DFT results

* orthorhombic beryllium silicon nitride, substitutional Na impurity at the Si site, 1 out of 8: hybrid DFT (HSE06) theoretical max. energy gap near EF 4.097 eV, theoretical HOMO-LUMO gap 0.627 eV, total spin moment per cell 3 μB, highest spin moment of any atom 0.550 μB
* zinc metasilicate in Ibam, substitutional S impurity at the O site (site 1 of 3), 1 out of 24: AK13 theoretical max. energy gap near EF 5.368 eV, theoretical HOMO-LUMO gap 5.368 eV
* AgGaTe2 in I-42d: hybrid DFT (HSE06) theoretical max. energy gap near EF 1.175 eV, theoretical HOMO-LUMO gap 1.175 eV [experiment: band gap 1.32 eV (chalcopyrite, direct)]
* Cs2BaThS4 in P2/m: hybrid DFT (HSE06) theoretical max. energy gap near EF 3.028 eV, theoretical HOMO-LUMO gap 3.028 eV
* Sr4BiTe2Br in I4/mmm: hybrid DFT (HSE06) theoretical max. energy gap near EF 1.652 eV, theoretical HOMO-LUMO gap 1.652 eV
* Cd4ZnSSe4 in R3m, neutral S-on-Se antisite (site 1 of 4), 30-atom cell: LC-ωPBE theoretical max. energy gap near EF 6.317 eV, theoretical HOMO-LUMO gap 6.317 eV
* Rb2ReFCl5 in I4mm, Br substituting for Cl (site 1 of 2), 1 in 20: B3LYP theoretical max. energy gap near EF 2.834 eV, theoretical HOMO-LUMO gap 2.834 eV, total spin moment per cell 12 μB, highest spin moment of any atom 1.633 μB
* In3Ga2Al3N8 in Cmm2, neutral Ga vacancy (site 1 of 2), 32-atom simulation cell: DD-PBE0 (remark: doubtful: a hybrid seldom loses a moment, so this one has probably kept a false state from its start) theoretical max. energy gap near EF 1.103 eV, theoretical HOMO-LUMO gap 0.000 eV, total spin moment per cell 0.000 μB, highest spin moment of any atom 0.000 μB
* zinc telluride in P6_422, substitutional Ta impurity at the Zn site, 1 out of 12: hybrid DFT (HSE06) theoretical max. energy gap near EF 0.628 eV, theoretical HOMO-LUMO gap 0.628 eV [experiment: undoped ZnTe (F-43m): band gap 2.39 eV (2 K)]
* Cd3ZnSn2O8 in Imm2: hybrid DFT (HSE06) theoretical max. energy gap near EF 2.042 eV, theoretical HOMO-LUMO gap 2.042 eV
* Ba3Mn3Zn3Se8S in Cm, far configuration: PBE0 (remark: not the ground state) theoretical max. energy gap near EF 2.748 eV, theoretical HOMO-LUMO gap 2.748 eV, total spin moment per cell 30 μB, highest spin moment of any atom 4.666 μB
* Zn4Se3Te in Pmm2, substitutional Cl impurity at the Te site, 1 out of 4: HSE06+D3(BJ) theoretical max. energy gap near EF 1.974 eV, theoretical HOMO-LUMO gap 0.000 eV
* NaBi3O4Br2 in Amm2, P substituting for O, 1 in 12: DFT (r2SCAN) theoretical max. energy gap near EF 1.380 eV, theoretical HOMO-LUMO gap 0.000 eV
* ZnAl2O4 spinel in Fd-3m, Sc substituting for Al, 1 in 16: DD-RSH-CAM theoretical max. energy gap near EF 7.989 eV, theoretical HOMO-LUMO gap 7.989 eV
* BiSb5Te9 in P3m1: PBE0 theoretical max. energy gap near EF 0.935 eV, theoretical HOMO-LUMO gap 0.935 eV
* M-YTaO4 in C2/c, Ca substituting for Ta, 1 in 4: r²SCANh theoretical max. energy gap near EF 3.134 eV, theoretical HOMO-LUMO gap 0.369 eV, total spin moment per cell 3 μB, highest spin moment of any atom 0.715 μB [experiment: undoped YTaO4 (C2/c): band gap 5.0 eV (transmittance)]
* InGa5P6 in Pm: hybrid DFT (HSE06) theoretical max. energy gap near EF 2.196 eV, theoretical HOMO-LUMO gap 2.196 eV
* CdHg2S3 in Cm, neutral Hg-on-S antisite (next to 1 Cd and 3 Hg), 30-atom cell: DFT (r2SCAN) theoretical max. energy gap near EF 0.942 eV
* Mg2MnO3 in C2/m, substitutional Ca impurity at the Mg site, 1 out of 8: hybrid DFT (HSE06) theoretical max. energy gap near EF 3.613 eV, theoretical HOMO-LUMO gap 3.613 eV, total spin moment per cell 0.000 μB, highest spin moment of any atom 4.424 μB
* AgNi2GaF8 in Cmmm, neutral F vacancy (4-fold site), 24-atom simulation cell: r²SCAN+rVV10 theoretical max. energy gap near EF 0.983 eV, theoretical HOMO-LUMO gap 0.983 eV
* Cd5HgSe4Te2 in Cm: r²SCAN+D3(BJ) theoretical max. energy gap near EF 0.581 eV, theoretical HOMO-LUMO gap 0.581 eV
* kesterite copper zinc tin sulfide, substitutional Si impurity at the Zn site, 1 out of 4: hybrid DFT (HSE06) (remark: doubtful) theoretical max. energy gap near EF 0.810 eV
* zirconium tungstate in Pmn2_1, neutral W-on-Zr antisite defect, 44-atom simulation cell: SCAN0 theoretical max. energy gap near EF 2.932 eV, theoretical HOMO-LUMO gap 2.556 eV, total spin moment per cell 2 μB, highest spin moment of any atom 1.452 μB [experiment: undoped ZrW2O8 (P213): band gap 4.0 eV (powder)]
* Mo4S5SeTe2 in Pm, neutral Li interstitial, 24-atom simulation cell: HSE06+D3(BJ) theoretical max. energy gap near EF 0.900 eV, theoretical HOMO-LUMO gap 0.000 eV